Simulation summary

Compound; Space group; System; expt.; Functional; Remark; Total magnetic moment per atom [μB per atom]
La2MnHfO6; #123; -; -; PBEsol; -; 0.26
Hf2VN3; #139; -; -; r²SCAN; -; 0.36
Pb4FeRuTa2O12; I4/mmm; -; -; PBEsol; -; 0.30
YPb2Mn3O8; P4/mmm; -; -; PBE+U; -; 0.86
Sr2TiRuO6; #87; -; -; revPBE; -; 0.19
Ba2HfRuO6; #225; +1.5% axial strain along [001] at fixed cross-section; -; r²SCAN; -; 0.20
RuFeAl2; #123; -; -; LDA; doubtful; 0.20
PrCu3C2; P6/mmm; -; -; LDA; -; 0.37
HfVS4; #164; +2% biaxial strain in (0001), no Poisson relaxation; -; PBE+D3(BJ); -; 0.17
MnFeCo2; #99; uniaxially strained by -1% along [100]; -; WC; doubtful; 0.74
Mg14CuMnO16; P4/mmm; -1.6% biaxial strain in the (001) plane; -; r²SCAN; -; 0.16
Eu2STe; P4/mmm; -; -; LAK; -; 3.50
IrPtCo2Cu2; P3m1; +1% uniaxial strain along [0001]; -; LDA; -; 0.60
NaFeO2; C2/m; -2% biaxial strain in the (001) plane; unstrained NaFeO2 (R-3m): saturation moment per atom = 1.25 μB (in a saturating field, pulsed-field magnetization to 25 T); PBEsol; -; 0.00
Co3Pd; #12; -; -; optB88-vdW; -; 1.34
RuMnO4; #65; -; -; rVV10; doubtful; 0.23